Calculated properties

NbW3CN3 (Cm), -1.5% biaxial strain in the (001) plane / DFT-PBE / DOS near E_F (about ±0.2 eV): 0.361 states/eV per atom / strain-induced change in total energy: 13.02 meV atom⁻¹ / ⟨σ_∥⟩ (tension positive): -12.96 GPa
Ni (Im-3m, cubic) / DFT-PBEsol / DOS near E_F (about ±0.2 eV): 1.673 states/eV per atom / spin polarisation near the Fermi level: -62.45 % / largest local magnetic moment (spin contribution): 0.551 μ_B / E − E_fcc: 100.7 meV atom⁻¹; vs observed: Ni (Fm-3m): ordered moment = 0.62 μB (for Ni, neutron scattering)
ordered Hf0.75Ti0.25N (Pm-3m, cubic), under biaxial strain of +3% in the (001) plane, other dimensions fixed / SCAN / DOS near E_F (about ±0.2 eV): 0.401 states/eV per atom
TiTaN2 (P-6m2, hexagonal) / DFT (LDA) / DOS near E_F (about ±0.2 eV): 0.429 states/eV per atom / Fermi-surface average of v_F: 3.935 10⁵ m/s
In2GaP2Bi (P3m1, trigonal), under biaxial strain of -1% in the (0001) plane / DFT-PBEsol / DOS near E_F (about ±0.2 eV): 0.049 states/eV per atom / strain-induced change in total energy: 2.163 meV atom⁻¹ / ⟨σ_∥⟩ (tension positive): -1.236 GPa
InGaAsSb (R3m), +3.6% biaxial strain in the (0001) plane / revPBE / DOS near E_F (about ±0.2 eV): 0.110 states/eV per atom / strain-induced change in total energy: 20.56 meV atom⁻¹ / ⟨σ_∥⟩ (tension positive): 2.633 GPa
BiSc2InN4 (P4/mmm), +2% biaxial strain in the (001) plane, other dimensions held / DFT-PBEsol / DOS near E_F (about ±0.2 eV): 0.132 states/eV per atom / strain-induced change in total energy: 11.81 meV atom⁻¹ / ⟨σ_∥⟩ (tension positive): 7.389 GPa
ordered TaAs0.5P0.5 (Imm2, orthorhombic) / rev-vdW-DF2 (remark: doubtful: the average over energy may be far from the value at the Fermi level itself, and can even change the other way) / DOS near E_F (about ±0.2 eV): 0.139 states/eV per atom
InBSb2 (P-4m2, tetragonal), under biaxial strain of +2% in the (100) plane / PBE+D4 / DOS near E_F (about ±0.2 eV): 0.187 states/eV per atom / Fermi-surface average of v_F: 4.903 10⁵ m/s / strain-induced change in total energy: 6.699 meV atom⁻¹ / ⟨σ_∥⟩ (tension positive): 1.834 GPa
D023 Pd3Tl, under biaxial strain of +1.5% in the (110) plane / DFT-PBE (remark: doubtful) / DOS near E_F (about ±0.2 eV): 0.355 states/eV per atom
Zr2CN (P4/mmm), +3% uniaxial strain along [001] / DFT-PBEsol / DOS near E_F (about ±0.2 eV): 0.257 states/eV per atom / Fermi-surface average of v_F: 7.917 10⁵ m/s / strain-induced change in total energy: 15.25 meV atom⁻¹ / uniaxial normal stress (compression negative): 12.92 GPa
ScCu (Pm-3m, cubic), fixed ScAg cell / DFT-r2SCAN / DOS near E_F (about ±0.2 eV): 0.751 states/eV per atom / Fermi-surface average of v_F: 4.843 10⁵ m/s / modulus of rigidity (Hill average): 31.17 GPa / polycrystalline Young's modulus (Hill): 75.54 GPa / elastic modulus C11: 85.19 GPa / elastic modulus C12: 22.95 GPa
Ti4C3N (Pm-3m, cubic), uniaxially strained by -1.5% along [001] / DFT-PBEsol / DOS near E_F (about ±0.2 eV): 0.219 states/eV per atom / strain-induced change in total energy: 3.861 meV atom⁻¹ / uniaxial normal stress (compression negative): -8.653 GPa
TaNiSi4 (R-3m) / DFT-r2SCAN / DOS near E_F (about ±0.2 eV): 0.432 states/eV per atom
PbSi3 (R3m, rhombohedral) / DFT-r2SCAN / DOS near E_F (about ±0.2 eV): 0.071 states/eV per atom
Pt6InBi (P4/mmm), +1.5% uniaxial strain along [001], other dimensions held / DFT-PBE / DOS near E_F (about ±0.2 eV): 0.445 states/eV per atom / strain-induced change in total energy: 2.606 meV atom⁻¹ / uniaxial normal stress (compression negative): 3.224 GPa
Ti2Ag (I4/mmm, tetragonal) / DFT-PBE / DOS near E_F (about ±0.2 eV): 0.769 states/eV per atom / Fermi-surface average of v_F: 3.070 10⁵ m/s
ordered Ta0.5Nb0.5C (P4/mmm, tetragonal), fixed TaNbN2 cell / DFT-r2SCAN / DOS near E_F (about ±0.2 eV): 0.304 states/eV per atom
delta-TiH2 (Fm-3m, cubic) / WC / DOS near E_F (about ±0.2 eV): 0.580 states/eV per atom / Fermi-surface average of v_F: 1.913 10⁵ m/s
ZnMn (Pm-3m, cubic) / DFT-r2SCAN / DOS near E_F (about ±0.2 eV): 0.483 states/eV per atom / Fermi-surface average of v_F: 6.247 10⁵ m/s / spin polarisation near the Fermi level: -42.31 % / largest local magnetic moment (spin contribution): 3.867 μ_B; vs observed: Mn0.50Zn0.50 (alloy, β1, CsCl type, Pm-3m): ordered moment = 3.4 μB (for Mn, canted, total Mn moment, neutron diffraction)
TiVO4 (I-4m2, tetragonal), uniaxially strained by +3.6% along [001] / DFT-PBEsol / DOS near E_F (about ±0.2 eV): 0.553 states/eV per atom / spin polarisation near the Fermi level: 97.31 % / largest local magnetic moment (spin contribution): 0.957 μ_B
CeRu2Si2 (I4/mmm, tetragonal) / DFT-r2SCAN (remark: doubtful) / DOS near E_F (about ±0.2 eV): 1.075 states/eV per atom
MoReS4, ultrathin sheet / DFT-r2SCAN / DOS near E_F (about ±0.2 eV): 0.552 states/eV per atom
B20 MnSi (P213, cubic), under biaxial strain of -1% in the (001) plane / vdW-DF-cx / DOS near E_F (about ±0.2 eV): 0.686 states/eV per atom / spin polarisation near the Fermi level: -41.73 % / largest local magnetic moment (spin contribution): 0.972 μ_B; vs observed: unstrained MnSi (B20, P213): ordered moment = 0.4 μB (for Mn, approximate, low-temperature helical phase)
SnSi3C2Ge2 (Cm, monoclinic), under biaxial strain of +1% in the (001) plane, other dimensions fixed / DFT-PBE / DOS near E_F (about ±0.2 eV): 0.068 states/eV per atom / strain-induced change in total energy: 2.226 meV atom⁻¹ / ⟨σ_∥⟩ (tension positive): 2.198 GPa
GeSb2Te4 (R-3m, rhombohedral) / DFT-PBEsol / DOS near E_F (about ±0.2 eV): 0.328 states/eV per atom
TaRuN2 (P-6m2, hexagonal) / rev-vdW-DF2 / DOS near E_F (about ±0.2 eV): 0.903 states/eV per atom / Fermi-surface average of v_F: 2.621 10⁵ m/s
TaN (P-62m) / DFT-PBEsol / DOS near E_F (about ±0.2 eV): 0.097 states/eV per atom
ordered Si2.5Ge0.5C2 (Cm, monoclinic), shear strain of +2.25% between the [100] and [010] directions / DFT-PBE / DOS near E_F (about ±0.2 eV): 0.115 states/eV per atom / strain-induced change in total energy: 1.559 meV atom⁻¹ / σ_shear: 1.810 GPa
PtNiAl3 (P3m1, trigonal), at p = 16 GPa / TPSS / DOS near E_F (about ±0.2 eV): 0.200 states/eV per atom
CuO (P42/mmc, tetragonal) / vdW-DF-cx / DOS near E_F (about ±0.2 eV): 0.537 states/eV per atom / Fermi-surface average of v_F: 3.080 10⁵ m/s
Cs2PtAuO6 (Fm-3m, cubic), at p = 5 GPa / DFT-PBE / DOS near E_F (about ±0.2 eV): 1.115 states/eV per atom